DFT results

HfNi4Hg [F-43m]
functional: DFT-LDA
remark: doubtful: it includes the strain energy of another functional's geometry
formation enthalpy: -0.40 eV per atom

Cs2AuCuSe2 [C2/m]
functional: GGA-PBEsol
volume: 36.8 A^3/atom

ZrMnZn3Cu [R3m]
functional: HSE
computed band gap Eg: 0.00 eV

Ti2Ta2GeSi [P4mm]
functional: SevenNet-l3i5 (machine-learned potential)
Voigt–Reuss–Hill shear modulus: 64.30 GPa
isotropic Young's modulus in the Voigt–Reuss–Hill (VRH) scheme: 173.1 GPa
elastic stiffness coefficient c11: 220.9 GPa
elastic stiffness coefficient c12: 185.8 GPa
elastic stiffness coefficient c13: 142.2 GPa
elastic stiffness coefficient c33: 310.1 GPa

Ba2PtCuBiSb [P3m1], 2 + 2 superlattice
functional: PET-MAD-S 1.6 (machine-learned potential)
Voigt–Reuss–Hill shear modulus: 23.64 GPa
isotropic Young's modulus in the Voigt–Reuss–Hill (VRH) scheme: 61.38 GPa
Hill-averaged Poisson ratio: 0.298
longitudinal wave speed cL in a polycrystal: 3.232 km/s
polycrystalline shear wave velocity: 1.733 km/s
Debye temperature from elastic wave velocities: 184.6 K

B4SbAsP2 [Pm], 1/1 SL
functional: PET-OMat-S (machine-learned potential)
polycrystalline shear wave velocity: 5.122 km/s
Debye temperature from elastic wave velocities: 698.0 K

Ba2Ag4Zn2SiGe [Pmn21], 2 + 2 superlattice
functional: r²SCAN
volume: 22.9 A^3/atom

CrSCl, nanosheet, parallel bilayer, Cl-on-Cl stacking
functional: DFT-LDA
highest spin magnetic moment among all atomic sites: 2.751 Bohr magnetons

CaTlSCl, sheet, two layers, turned 180°, Tl over S
functional: DFT-LDA
remark: doubtful
ionization potential: 7.12 eV

scheelite-type CaMoO4 [I41/a]
functional: GGA-PBEsol
computed band gap Eg: 3.38 eV
observed: band gap = 4.5 eV (tetragonal scheelite, single crystal, optical absorption)

HfTiS4 [P-3m1], 2/2 SL
functional: r2SCAN+rVV10
DOS within ~0.4 eV of EF: 0.334 states/eV per atom

K2TaNbO6 [R3m], 1 + 1 superlattice
functional: GGA-PBEsol
remark: doubtful: two programs disagree under PBEsol
optical transition energy (median): 5.659 eV

NiIrGe2 [P21/c], 2/2 SL
functional: r²SCAN
formation enthalpy: -0.33 eV per atom

Ni2B [I4/mcm]
functional: DFT-LDA
DOS within ~0.4 eV of EF: 0.644 states/eV per atom

Mg4RhAu2Ag [R-3m]
functional: GGA-PBEsol
volume: 16.5 A^3/atom

PdPtNi2Ge2 [P4mm], 1/1 SL
functional: r²SCAN
computed band gap Eg: 0.00 eV

FeCoPt6 [Fm-3m], 1/1 SL
functional: GGA-PBEsol
formation enthalpy: -0.11 eV per atom

Zn2C [Fm-3m]
functional: r²SCAN
Voigt–Reuss–Hill shear modulus: 84.43 GPa
isotropic Young's modulus in the Voigt–Reuss–Hill (VRH) scheme: 212.4 GPa
elastic stiffness coefficient c11: 313.1 GPa
elastic stiffness coefficient c12: 63.13 GPa
elastic stiffness coefficient c44: 64.63 GPa
Hill-averaged Poisson ratio: 0.258

NbS2H [R3m]
functional: rev-vdW-DF2
formation enthalpy: -1.05 eV per atom

ScNiZn [Imma]
functional: r²SCAN
volume: 14.9 A^3/atom

Cu2AlGaO4 [P2/m], 1/1 SL
functional: SevenNet-l3i5 (machine-learned potential)
bulk modulus B0: 158 GPa

SrPtSn2Ge [I4mm]
functional: r²SCAN
volume: 24.2 A^3/atom

RuIrNi4Al2C [P4/mmm], 2/2 SL
functional: r²SCAN
density: 9.422 g cm⁻³
average nearest-neighbor distance: 2.182 angstrom
lattice parameter along the a axis: 3.733 angstrom
lattice parameter c: 15.03 angstrom
nearest-neighbor distance averaged over Ir atoms: 1.996 angstrom
nearest-neighbor distance averaged over Ru atoms: 1.907 angstrom

Lu2NAs [R-3m]
functional: PET-OMat-S (machine-learned potential)
formation enthalpy: -1.47 eV per atom